Computed values

Formula  Space group  Case  Theory  Volume per atom [Å^3/atom]  expt.
S2 Se1 Te1 Zn4  Cm  -  LDA  21.5  -
BeCdSe2  Cm  at 1 GPa  LDA+U  21.0  -
Cd1 Li2 Se2 Si1 Te2  Fmm2  -  GGA-PBEsol  26.4  -
Mg2TeO5  Cmcm  -  SevenNet-0 (machine-learned potential)  12.6  -
Zn3SeTe2  Imm2  -  PET-OMAD-S+D3(BJ) (machine-learned potential)  25.1  -
Cu1 Mg4 Rh1  I422  -  HSE  18.2  -
Ag1 Br2 Cl4 Fr2 Sb1  I4/mmm  -  r²SCAN  32.8  -
Hf4Ir4BiSb3  P-43m  -  r2SCAN-L  21.3  -
ordered ScSe₀.₅Te₀.₅  P6₃/mmc  -  GGA-PBEsol  22.2  -
Br2 Ca1 Hg1  R3̄m  -  r²SCAN  42.0  -
Ag1 Al1 Cs1 F6  C2  -  GGA-PBEsol  18.4  Ag1 Al1 Cs1 F6 (Pnma): volume 15.37 Å³/atom (diffraction)
In2 Te2 Zn3  R3̄m  -  r²SCAN  22.5  -
Mg6 Sn1 Zn1  Amm2  -  PET-MAD-S 1.6 (machine-learned potential)  21.4  -
Mo3 Sb2 V3  R32  -  GGA-PBEsol  15.3  -
As1 Ga2 Mg4 N8 P1  Pm  -  r²SCAN  11.4  -
GaAl3PAs3  Pm  -  PET-OMAD-S (machine-learned potential)  22.2  -
S1 Se2 Te1 Zr2  Cm  -  HSE06+D3(BJ)  24.6  -
N1 Sb1 Ti2  P6₃/mmc  -  r²SCAN  14.5  -
Pt3 Rh1  Pm3̄m  2 GPa  r²SCAN  14.8  -
InAsO4  I-4  -  HSE  19.9  -
Ag1 Cu2 Fr1 Se2  C2/m  biaxially strained by +2% in the (010) plane  r2SCAN+D3(BJ)  31.8  -
Ag1 Cu2 Sb1 Te4  C2/m  -  MS0  24.7  -
titanite-type CaGe₂O₅  C2/c  -  r²SCAN  11.4  CaGe2O5 (P1): volume 11.28 Å³/atom (diffraction)
ordered Ga₀.₅Al₀.₅P  Pmm2  -  PET-OMat-S (machine-learned potential)  20.9  -